## tantalum disilicide (space group P3_112, no. 151), Mn atom occupying a Ta lattice site (Mn_Ta), 1 in every 9 substituted
MACE-MPA-0 (machine-learned potential) results
substitution energy: 1.1 eV

## Ag5Pb2O6 (space group P-31m, no. 162), Cl atom occupying an O lattice site (Cl_O), 1 in every 12 substituted
revTPSS results
remark: doubtful: it includes the strain energy of another functional's geometry
substitution energy: 1.1 eV

## CuSnBiTe3 (space group P2_1/m, no. 11)
r2SCAN meta-GGA results
lattice constant a: 9.279 Å
lattice constant b: 4.332 Å
lattice constant c: 9.876 Å
density: 6.700 g/cm³
mean distance to the nearest neighbour: 2.858 Å
β of the conventional cell: 104.9 °

## Hf3Ta2GaC2 (space group Cm, no. 8)
DFT (PBEsol) results
volume: 16 Å³/atom

## V8Rh (space group I4/mmm, no. 139), Ti atom occupying a vanadium lattice site (Ti_V) (next to 8 V), 1 in every 24 substituted
r2SCAN meta-GGA results
lattice constant a: 8.949 Å
lattice constant c: 2.995 Å
mean distance from the doped site to its 8 nearest neighbours: 2.640 Å
change in volume per atom: 0.924 %

## LaCo4B4 (space group P42/n), (001) surface, 3.8 Å film
HISS results
remark: doubtful: it includes the strain energy of another functional's geometry
surface energy: 2.7 J/m2

## Ba2RhNi (space group R3m)
r2SCAN meta-GGA results
energy of formation: -0.2 eV/atom

## Mn2Fe4GeGa (space group Amm2)
r2SCAN meta-GGA results
remark: doubtful: it includes the strain energy of another functional's geometry
energy of mixing from Mn6GeGa and Fe6GeGa in the Amm2 structure: 31.39 meV/atom

## BaMnPtO6 (space group P312), neutral Pt-on-Mn antisite, 54-atom cell, from the pure elements
HSE06 hybrid DFT results
remark: doubtful: it includes the strain energy of another functional's geometry
defect formation energy: 3.4 eV

## (110)-oriented Pt4Cu surface (space group I4/m, no. 87), 4.3 Å thin film
HSE06 hybrid DFT results
density of states within about 0.2 eV of the Fermi level: 0.795 states/eV per atom

## (110)-oriented Cs2KRhF6 surface (space group Fm-3m, no. 225), 9.6 Å thin film
HSE06 hybrid DFT results
calculated smallest direct gap: 4.223 eV

## (10-10)-oriented Pt3Cu2 surface (space group P-3m1, no. 164), 7.0 Å thin film
DFT (PBEsol) results
work function: 5.2 eV

## Se (space group Pm-3m)
r2SCAN+D3(BJ)-ATM results
volume: 22 Å³/atom
experiment: Se (P21/c): volume = 29.81 Å³/atom (299 K, diffraction)

## Ga2AlP3 (space group Pm, no. 6), neutral vacant Al site (Va_Al) (site 1 of 2), 24 atoms per supercell
DFT-LDA results
calculated widest gap near the Fermi level: 1.139 eV
calculated gap between filled and empty levels: 0.000 eV

## (111)-oriented simple cubic polonium surface, 11.4 Å thin film
HSE12s results
remark: doubtful
work function: 5.4 eV

## (001)-oriented SrCuO4 surface (space group P-1, no. 2), 12.2 Å thin film
LDA+U results
work function: 5.0 eV